Calculated properties

In the lab, MgCrO4 (Cmcm) shows a volume of 11.78 Å³/atom (diffraction). With r2SCAN+rVV10, we obtain for MgCrO4 (P21/c) a volume per atom of 24 A^3/atom.
With HSE06, we obtain for tetragonal SnCuLiMgS4 (I-4, No. 82) (+3% biaxial (001) strain at constant perpendicular cell length) a computed minimum direct band gap of 2.101 eV, an E(ε) − E(0) of 13.41 meV atom⁻¹ and an average in-plane stress (tensile positive) of 3.135 GPa.
Calculations on GeSi5N8 (F-43m) (at 6 GPa) with r2SCAN yield a computed electronic band gap of 4.2 eV.
Calculations on tetragonal BiY2O2 (I4/mmm, No. 139) (+2.4% (100) biaxial strain) with HSE06 (remark: without LO-TO splitting) yield a highest-frequency Γ mode without LO–TO splitting of 534 cm^-1.
Calculations on Al4BP5 (R3m) with TM (remark: doubtful) yield a m_e* of 0.22 m0.
Calculations on Hg7Cu (Fmmm) with WC (remark: doubtful: it relaxed to a cell whose proportions differ from the given one's by over 8%) yield a D(E) averaged from about 0.2 eV below to about 0.2 eV above E_F of 0.262 states/eV per atom.
Calculations on tetragonal Al2Ru3Mo (P4/mmm, No. 123) with PET-OMAD-S (machine-learned potential) yield a volume per atom of 14 A^3/atom.
Calculations on Ta2NbSn2 (P4/mbm) with MS-PBEl yield an E_f of 0.2 eV/atom.